First-principles data

the yttrium lutetium nickel antimonide YLuNi4Sb2 (space group P-3m1) (2/2 SL) was studied in AM05, where its near-Fermi-level density of states (DOS, window half-width ≈ 0.4 eV) equals 0.628 states/eV per atom. CoPtNi (space group P-6m2) was studied in PBEsol+SOC, where its calculated bandgap equals 0.00 eV. the titanium palladium silicide TiPdSi (space group Pnma) was studied in DFT (r2SCAN), where its enthalpy of formation equals -0.88 eV/atom. Within hybrid DFT (HSE06), KAlSb (space group C2/m) is found to have an average nearest-neighbor distance around Al (CN = 4) of 2.756 Å. Within DFT (PBEsol), NbSiAs (space group P4/nmm) is found to have a near-Fermi-level density of states (DOS, window half-width ≈ 0.4 eV) of 0.233 states/eV per atom. Within rev-vdW-DF2, VSeS (space group P-3m1) (4/4 SL) is found to have a magnetic moment of 0.18 μ_B/atom. ScSeF (space group P4/nmm) was studied in TASK, where its hole effective mass (harmonic mean over directions) equals 0.475 m0. Within PBEsol+SOC, ordered HfTa0.5Nb0.5Mn2 (space group P4/mmm) (1/1 SL) is found to have a near-Fermi-level density of states (DOS, window half-width ≈ 0.4 eV) of 0.870 states/eV per atom, a highest spin magnetic moment among all atomic sites of 0.363 μ_B and a largest single-atom μ_orb (magnitude) of 0.010 μ_B. Within SCAN, the vanadium tungsten carbide VWC2 (space group Imm2) (remark: doubtful: it includes the strain energy of another functional's geometry) is found to have an enthalpy of formation of -0.12 eV/atom. ZrGeO4 (space group I41/amd) was studied in rigid-ion Morse (force field), where its average volume per atom equals 11.8 Å³/atom. When ZrGeO4 (I41/a) is measured, the volume is 10.41 Å³/atom (diffraction). SrNiPdGaSi (space group Pma2) (2 + 2 superlattice) was studied in MS-B86bl, where its near-Fermi-level density of states (DOS, window half-width ≈ 0.4 eV) equals 0.589 states/eV per atom. Within MS-PBEl, indium(I) sulfide (In2S) (space group Cmcm) is found to have a near-Fermi-level density of states (DOS, window half-width ≈ 0.4 eV) of 0.242 states/eV per atom.